Simulation summary

Compound & Space group & System & Theory & Result & experiment \\
\hline
PdFeSb & P4/nmm & moments alternating up-down-up-down & HSE12 & magnetic moment per atom 0.00 μ_B/atom & - \\
Zn2MgO3 & I-4m2 & ε_biax = -1% in the (110) plane & GW (G₀W₀@PBEsol) & calculated bandgap energy 2.99 eV & Zn2MgO3 (alloy, P63mc): band gap = 3.99 eV (film, optical transmission) \\
NaLiZnO2 & P3m1 & -3.6% uniaxial strain along [0001] & r2SCAN & hole conductivity effective mass (directional harmonic mean) 1.091 m₀; E_strain 4.690 meV per atom; uniaxial tensile stress (negative in compression) -3.857 GPa & - \\
BiInNa2Cl6 & R3 & - & PBEsol & E_f -1.32 eV atom⁻¹ & - \\
InSr & Pm-3m & - & r2SCAN & D_calc 5.023 g cm⁻³; average nearest-neighbor distance ⟨dNN⟩ 3.516 Å; lattice parameter a 4.060 Å; minimum nearest-neighbour distance for In 3.516 Å & - \\
GaAlS2 & Cm & - & r2SCAN+D3(BJ) & hole conductivity effective mass (directional harmonic mean) 0.577 m₀ & - \\
AlIn2As3 & Imm2 & - & mBJ & electron effective mass m* 0.09 m₀ & - \\
PbBa & P63/mmc & - & r2SCAN & D_calc 6.246 g cm⁻³; average nearest-neighbor distance ⟨dNN⟩ 3.442 Å; lattice parameter a 5.749 Å; c 6.400 Å; ⟨d⟩ from the Pb site to its 8 NNs 3.564 Å & - \\
Zr2Mn2CSi2 & I4/mmm & - & LDA & DOS near EF (about ±0.2 eV) 0.703 states/eV per atom; spin polarization ratio near the Fermi energy -21.81 %; largest atomic spin magnetic moment 0.596 μB; magnetocrystalline anisotropy energy E_MCA (positive favors an easy axis) -0.002 meV per atom; K_MCA (> 0 for an easy axis) -0.024 MJ/m³; orbital magnetic moment of the most magnetic element 0.004 μB & - \\
Ti5Te4 & I4/m & under uniaxial strain of -1% in the [110] direction & r2SCAN & calculated bandgap energy 0.00 eV & - \\
Ni7Ge3Si & P-6m2 & - & r2SCAN & DOS near EF (about ±0.4 eV) 0.501 states/eV per atom & - \\
Sc2Ti2ReAl3 & I-4m2 & - & HSE06 & average volume per atom 16.8 Å³ per atom & - \\